Calculated properties

Experimentally, unstrained SiC (4H, P63mc) has a band gap of 3.3 eV (approximate).
Task: estimate the MGGAC result for 4H-silicon carbide (shear strain of +3% between the [0001] and [1-100] directions).
Answer: computed band gap 2.85 eV

Task: estimate the HSE result for MnBeZn2O4 in #121.
Answer: computed band gap 2.18 eV

Task: estimate the LDA result for ZnCd2Al3Bi3Te3 in #8.
Answer: computed band gap 0.00 eV

Q: What does GGA-PBEsol give for magnesium hafnate in #161?
A: The computed band gap is 5.12 eV.

Q: What does GGA-PBEsol give for Ba2AgN in #160?
A: The computed band gap is 0.38 eV.

Q: What does LDA give for Al2S2ClBr in #8?
A: The computed band gap is 3.09 eV.

Measurements on ZrGeTe (P4/nmm) find a band gap of 0 eV (tetragonal ZrSiS-type (PbFCl-type), metallic, no gap).
Q: What does N12-SX give for ZrGeTe in P4/nmm?
A: The computed band gap is 0.00 eV.

Task: estimate the LDA result for InGaAl2P4 in #38.
Answer: computed band gap 1.27 eV

Q: What does r2SCANh give for LaYCu2O4 in #164?
A: The computed band gap is 3.69 eV.

Q: What does optB88-vdW give for LaYCu2S4 in #164 (+1.5% (11-20) biaxial strain, out-of-plane dimension fixed)?
A: The computed band gap is 1.80 eV.

Task: estimate the vdW-DF-cx result for GaAsO4 in Cmmm (on the lattice of AlAsO4).
Answer: computed band gap 1.37 eV

Q: What does HSE give for In2Ga5P3As4 in R3m?
A: The computed band gap is 1.35 eV.